DFT results

At the DFT-PBE level, LuAu<sub>3</sub>Al<sub>7</sub> (space group R-3c) ([11-20] axis strained uniaxially by +1%) shows a calculated band gap of 0.00 eV.
At the DFT-PBE level, TiTaAlC (space group P6<sub>3</sub>mc) shows a calculated density of 7.845 g/cm3, an average nearest-neighbor distance of 2.318 Å, an a-axis lattice constant of 3.071 Å, a c-axis lattice parameter of 13.88 Å and an average nearest-neighbor distance at the 3-coordinate Ta site of 2.182 Å.
At the DFT-r2SCAN level, ordered Sn<sub>0.5</sub>Ge<sub>0.25</sub>Si<sub>0.25</sub> (space group P-4m2) shows an a-axis lattice constant of 4.292 Å, a c-axis lattice parameter of 6.068 Å, a calculated density of 5.023 g/cm3 and an average nearest-neighbor distance of 2.621 Å.
At the DFT-PBEsol level, RuO2 (space group P42/mnm) shows a ΔH<sub>f</sub> of -1.16 eV atom⁻¹. Experiment gives it a formation enthalpy of -1.05 eV/atom (298 K).
According to DFT (LDA), NaNbO<sub>3</sub> (space group Pm-3m) has a cell volume per atom of 12.0 Å³/atom. In the lab, it shows a volume of 12.24 Å³/atom (diffraction).
At the vdW-DF-cx level, ordered Mg<sub>0.5</sub>Zn<sub>0.5</sub>S<sub>0.5</sub>Se<sub>0.5</sub> (space group P3m1) shows a softest optical mode frequency at q = 0 (negative if unstable) of 71.87 cm-1.
At the DFT-PBE level, Fe<sub>3</sub>Co<sub>2</sub>Ni (space group P4/mmm) (-1% equibiaxial strain in (100)) (remark: doubtful) shows a DOS near E<sub>F</sub> (about ±0.2 eV) of 1.024 states/eV per atom, a spin polarization near the Fermi level of -72.00 % and an E<sub>strained</sub> − E<sub>unstrained</sub> of 0.525 meV per atom.
According to TPSS, ScGaN2 (space group P4/mmm) (remark: doubtful: it includes the strain energy of another functional's geometry) has a ΔH<sub>f</sub> of -0.97 eV atom⁻¹.
At the PET-OMat-S (machine-learned potential) level, 10H-SiC (space group P3m1) shows a cell volume per atom of 10.5 Å³/atom. In experiments on SiC (P3m1), the volume is 10.34 Å³/atom (diffraction).
At the DFT-r2SCAN level, Ta<sub>3</sub>Nb<sub>4</sub>VN<sub>8</sub> (space group Cm) shows a smallest first-neighbour distance of tantalum of 2.180 Å and a distance from Ta to its farthest first-shell neighbor of 2.245 Å.
At the SevenNet-l3i5 (machine-learned potential) level, W4RuNi (space group R-3m) (remark: doubtful: it relaxed to a cell whose proportions differ from the given one's by over 8%) shows a second-order elastic constant C<sub>11</sub> of 326.7 GPa, a second-order elastic constant C<sub>12</sub> of 296.4 GPa, a second-order elastic constant C<sub>13</sub> of 286.7 GPa, a second-order elastic constant C<sub>33</sub> of 381.4 GPa and a second-order elastic constant C<sub>44</sub> of -4.60 GPa.
According to DFT-PBE, FeNiB<sub>2</sub> (space group I-4m2) (+3.6% equibiaxial strain in (100)) has a cell volume per atom of 8.3 Å³/atom.
According to DFT (LDA), PbHg<sub>2</sub>I<sub>6</sub> (space group R3m) has a cell volume per atom of 34.9 Å³/atom.
According to PW91, a sheet of SnGeBi4Te8 has a hole effective mass (harmonic mean over directions) of 0.548 m_e.
At the DFT-PBEsol level, Na3As-type Na<sub>3</sub>P shows a bulk modulus B<sub>0</sub> of 26 GPa. Measurements on it find a bulk modulus of 26.5 GPa (hexagonal Na3As-type, powder, 300 K, XRD pressure-volume data).
At the DFT (LDA) level, ordered In<sub>0.5</sub>Ga<sub>0.5</sub>P (space group P3m1) (P3m1 configuration, 50% heteroatomic pairs) shows an energy relative to the P3m1 ordering with 25% unlike pairs of -0.184 meV per atom.
According to PET-OMat-S (machine-learned potential), CuCo<sub>7</sub> (space group Cmm2) has a cell volume per atom of 10.9 Å³/atom.
At the DFT-PBEsol level, ordered CsTa0.5Nb0.5O3 (space group P4/mmm, tetragonal) (remark: doubtful) shows a hole effective mass (harmonic mean over directions) of 0.565 m_e.
At the GLLB-SC level, SiO2 (space group P6422) (remark: doubtful) shows a hole effective mass (harmonic mean over directions) of 5.817 m_e.
According to MACE-MPA-0 (machine-learned potential), TiBNP (space group P-6m2) (remark: doubtful: it includes the strain energy of another functional's geometry) has a ΔH<sub>f</sub> of -0.65 eV atom⁻¹.
According to DFT-PBEsol, Pd3AgSn (space group R3m) has a calculated density of 10.87 g/cm3, an average nearest-neighbor distance of 2.732 Å, an a-axis lattice constant of 2.944 Å, a c-axis lattice parameter of 33.32 Å and an average nearest-neighbor distance at the 12-coordinate Pd site of 2.842 Å.
According to DFT-PBEsol, LaBiAl<sub>2</sub>O<sub>6</sub> (space group P4<sub>2</sub>/mcm) (-3% equibiaxial strain in (001)) has a hole effective mass (harmonic mean over directions) of 0.535 m_e, an E<sub>strained</sub> − E<sub>unstrained</sub> of 23.28 meV per atom and an average in-plane stress (σ<sub>xx</sub> + σ<sub>yy</sub>)/2 (tensile > 0) of -11.88 GPa.
At the WC level, In<sub>2</sub>GaSb<sub>2</sub>Bi (space group Imm2) shows a cell volume per atom of 33.5 Å³/atom.
At the DFT-PBE level, ordered Cd<sub>0.5</sub>Zn<sub>0.5</sub>O (space group Pmc2<sub>1</sub>) ([100] axis strained uniaxially by +1%) shows an a-axis lattice constant of 3.474 Å, a unit-cell parameter b of 6.045 Å, a c-axis lattice parameter of 5.564 Å, a calculated density of 5.962 g/cm3, an average nearest-neighbor distance of 2.058 Å and a smallest first-neighbour distance of cadmium of 2.214 Å.
According to PET-OMat-S (machine-learned potential), HfZrNbN3 (space group P-3m1) (+3% biaxial strain in the (0001) plane, other dimensions held) has an E<sub>strained</sub> − E<sub>unstrained</sub> of 35.35 meV per atom and an average in-plane stress (σ<sub>xx</sub> + σ<sub>yy</sub>)/2 (tensile > 0) of 15.29 GPa.
According to DFT (LDA), AgSnF6 (space group P-1) (-1.5% biaxial strain in the (001) plane) has a DOS near E<sub>F</sub> (about ±0.2 eV) of 0.621 states/eV per atom, an E<sub>strained</sub> − E<sub>unstrained</sub> of 1.365 meV per atom and an average in-plane stress (σ<sub>xx</sub> + σ<sub>yy</sub>)/2 (tensile > 0) of -0.633 GPa.
At the DFT-r2SCAN level, Cd7Sn (space group P4/mmm) (+4.5% shear strain between [001] and [100]) shows a DOS near E<sub>F</sub> (about ±0.2 eV) of 0.341 states/eV per atom and a stress in shear of -0.503 GPa.
At the DFT (LDA) level, HgBe<sub>3</sub>S<sub>2</sub>Se<sub>2</sub> (space group Pmm2) (+2% equibiaxial strain in (010)) shows a hole effective mass (harmonic mean over directions) of 0.616 m_e, an E<sub>strained</sub> − E<sub>unstrained</sub> of 6.890 meV per atom and an average in-plane stress (σ<sub>xx</sub> + σ<sub>yy</sub>)/2 (tensile > 0) of 3.292 GPa.
According to DFT-PBEsol, Hf<sub>6</sub>NiSb<sub>2</sub> (space group P-62m) has an a-axis lattice constant of 7.622 Å, a c-axis lattice parameter of 3.573 Å, a calculated density of 12.68 g/cm3, an average nearest-neighbor distance of 2.770 Å, a smallest first-neighbour distance of nickel of 2.559 Å and a distance from Ni to its farthest first-shell neighbor of 2.559 Å. Measurements on it find a = 7.656, c = 3.621 Å (single crystal, single-crystal X-ray diffraction).
At the DFT-r2SCAN level, InF<sub>3</sub> (space group Pm-3m) shows a ΔH<sub>f</sub> of -2.79 eV atom⁻¹. As measured, InF3 (R-3c) has a formation enthalpy of -1189 kJ/mol.
At the DFT (LDA) level, GeS (space group Pnma) (on the lattice of GeSe) shows a bulk modulus B<sub>0</sub> of 15 GPa. As measured, unstrained GeS (alpha-SnS type, Pnma) has a bulk modulus of 40.7 GPa.
According to PET-OMat-S (machine-learned potential), Sr2HfZrO6 (space group P4/mmm) (at 5 GPa) has a cell volume per atom of 13.9 Å³/atom.